Formula	Symmetry	Theory	Result	lab value
Ru₂CrSi	#225	r²SCAN	ΘCW -437 K	-
CaRhPdAl₅	#44	r²SCAN	atomic volume 18.0 Å³ per atom	-
CeYbSe₃	#63	r2SCAN+rVV10	atomic volume 26.1 Å³ per atom	volume = 25.98 Å³/atom (diffraction)
La₂RuCu₃Sn₄	#115	r²SCAN	DOS at the Fermi level (SOC included) 0.40 per eV per atom	-